First-principles data

Task: estimate the DFT (r2SCAN) result for the neutral point defect Vac$_{Ta}$ in tetragonal Al$_{2}$TaTi (space group No. 123) (simulation box of 32 atoms).
Answer: density of states within about 0.4 eV of the Fermi level 0.582 states/eV per atom

Q: What does rev-vdW-DF2 give for monoclinic LuY$_{3}$Si$_{4}$ (space group No. 8)?
A: The density of states within about 0.4 eV of the Fermi level is 0.569 states/eV per atom.

Experiment gives CoCsCl3 (P63/mmc) an ordered moment of 3.11 μB (for Co, extrapolated to 0 K, by neutron diffraction, on a single crystal).
Q: What does DFT (r2SCAN) give for hexagonal CoCsCl$_{3}$ (space group No. 194)?
A: The density of states within about 0.4 eV of the Fermi level is 0.154 states/eV per atom, the spin polarisation near the Fermi level is -92.96 % and the largest spin moment on one atom is 2.587 μB.

Q: What does DFT (PBEsol) give for Ag substituting for Ni (site 4 of 4) in RuCo7Ni4 (space group P3m1) (25% Ag) (remark: doubtful)?
A: The density of states within about 0.4 eV of the Fermi level is 1.066 states/eV per atom, the spin polarisation near the Fermi level is -47.07 % and the net spin moment of the cell is 12.84 μB.

Task: estimate the DFT (r2SCAN) result for the neutral point defect Cu$_{Ni}$ (site 2 of 2) in monoclinic Al$_{3}$CuNi$_{2}$ (space group No. 11) (simulation box of 24 atoms).
Answer: density of states within about 0.4 eV of the Fermi level 0.261 states/eV per atom

Task: estimate the DFT (PBEsol) result for the point defect P$_{B}$ in hexagonal Rh$_{6}$BSn$_{4}$ (space group No. 194) (1 in every 4 substituted).
Answer: density of states within about 0.4 eV of the Fermi level 0.301 states/eV per atom

Task: estimate the HSE12 result for the neutral point defect H$_{i}$ in cubic CdCu$_{4}$Yb (space group No. 216) (simulation box of 24 atoms) (remark: doubtful).
Answer: density of states within about 0.4 eV of the Fermi level 0.343 states/eV per atom

Q: What does DFT-LDA give for the neutral point defect Mo$_{S}$ (next to 2 Mo and 1 Ti) in a sheet of ReMoTiS$_{6}$ (simulation box of 27 atoms)?
A: The density of states within about 0.4 eV of the Fermi level is 0.234 states/eV per atom.